Calculated properties

With PET-MAD-S 1.6+D3(BJ) (machine-learned potential), we obtain for Zr2TiO6 (space group P-3m1) (at 3 GPa) a mean atomic volume of 10.2 Å³ per atom.

With r²SCAN, we obtain for L12 LaPd3 a mean atomic volume of 18.6 Å³ per atom. As measured, it has a volume of 18.89 Å³/atom (diffraction).

Calculations on MgCdHgSe3 (space group P3m1) with GGA-PBEsol yield a mean atomic volume of 27.8 Å³ per atom.

Calculations on In2Ga2N3As (space group P3m1) (at 2 GPa) with PBE+D3(BJ) yield a mean atomic volume of 15.7 Å³ per atom.

With SevenNet-0 (machine-learned potential), we obtain for Mg2STe (space group Cm) a mean atomic volume of 28.3 Å³ per atom.

With PBE+D3(BJ), we obtain for HfSeS (space group P-3m1) a mean atomic volume of 22.8 Å³ per atom.

With GGA-PBEsol, we obtain for Si3C (space group P-4m2) (+3.6% biaxial strain parallel to (001)) a mean atomic volume of 15.2 Å³ per atom.

With LDA, we obtain for RuNi (space group P3m1) a mean atomic volume of 11.8 Å³ per atom.

With LDA, we obtain for AuO2 (space group I41/amd) a mean atomic volume of 13.7 Å³ per atom.

Calculations on TaVSe5 (space group Pm) with GGA-PBEsol yield a mean atomic volume of 28.0 Å³ per atom.

Calculations on TiSiN2O (space group Cc) (at 4 GPa) with GGA-PBEsol yield a mean atomic volume of 13.4 Å³ per atom.

With LDA, we obtain for MoC (space group P63mc) a mean atomic volume of 11.5 Å³ per atom.

Calculations on Ti3CoPd2Ge3 (space group Amm2) (uniaxial [001] strain of +2%) with PET-MAD-S 1.6 (machine-learned potential) yield a mean atomic volume of 14.9 Å³ per atom.

Calculations on AlB2Sb2P (space group P3m1) with GGA-PBEsol yield a mean atomic volume of 18.0 Å³ per atom.

With GGA-PBE, we obtain for spinel ZnCr2S4 (space group Fd-3m) (spins ferromagnetic) a mean atomic volume of 18.0 Å³ per atom. Experimentally, ZnCr2S4 (Fd-3m) has a volume of 17.78 Å³/atom (diffraction).

With r²SCAN, we obtain for Hf3NbO8 (space group P-4m2) (-1.6% biaxial strain parallel to (110)) a mean atomic volume of 10.6 Å³ per atom.

Calculations on zircon-type YAsO4 with MACE-MPA-0 (machine-learned potential) yield a mean atomic volume of 13.7 Å³ per atom. Experimentally, it has a volume of 12.40 Å³/atom (diffraction).

Calculations on SnGe (space group Imm2) with PET-OMAD-S (machine-learned potential) yield a mean atomic volume of 28.5 Å³ per atom.

Calculations on PtNi3 (space group Cmmm) with MEAM (force field) yield a mean atomic volume of 12.1 Å³ per atom.

Calculations on HfZrO4 (space group P-4m2) with LDA yield a mean atomic volume of 10.7 Å³ per atom.

With MACE-MPA-0 (machine-learned potential), we obtain for face-centered cubic Ta a mean atomic volume of 18.6 Å³ per atom. As measured, Ta (P-421m) has a volume of 18.44 Å³/atom (295 K, diffraction).

Calculations on GaAlPBi (space group Pmm2) with PET-MAD-S 1.6 (machine-learned potential) yield a mean atomic volume of 25.8 Å³ per atom.

Calculations on Mg2C (space group Fm-3m) with LDA yield a mean atomic volume of 12.8 Å³ per atom.

With GGA-PBE, we obtain for SiO2 (space group P6322) a mean atomic volume of 16.3 Å³ per atom. Measurements on SiO2 (P3221) find a volume of 12.56 Å³/atom (298 K, diffraction).

With GGA-PBEsol, we obtain for L12 Pt3Ga (space group Pm-3m) a mean atomic volume of 14.7 Å³ per atom. Experimentally, Pt3Ga (P4/mbm) has a volume of 14.76 Å³/atom (diffraction).

With GGA-PBEsol, we obtain for HfSnSi2O8 (space group I-4m2) a mean atomic volume of 10.8 Å³ per atom.

Calculations on Ni2In-type MnPtGa (ISPIN = 1) with GGA-PBE yield a mean atomic volume of 14.0 Å³ per atom. Experiment gives MnPtGa (P63/mmc) a volume of 15.08 Å³/atom (diffraction).

With BLYP, we obtain for Ca3Ga (space group Fm-3m) (at 2 GPa) a mean atomic volume of 29.0 Å³ per atom.

Calculations on SnZnO2 (space group P4mm) with r2SCAN+rVV10 yield a mean atomic volume of 16.7 Å³ per atom.

Calculations on KSrVO4 (space group Pnma) (+3% biaxial strain parallel to (100)) with PET-OMAD-S (machine-learned potential) yield a mean atomic volume of 15.8 Å³ per atom. In the lab, unstrained KSrVO4 (Pnma) shows a volume of 15.30 Å³/atom (diffraction).

Calculations on AgZn2InSe4 (space group Pm) (-2.4% biaxial strain parallel to (001)) with LDA yield a mean atomic volume of 23.5 Å³ per atom.

Calculations on InGaScAlO6 (space group R3) with GGA-PBEsol yield a mean atomic volume of 10.6 Å³ per atom.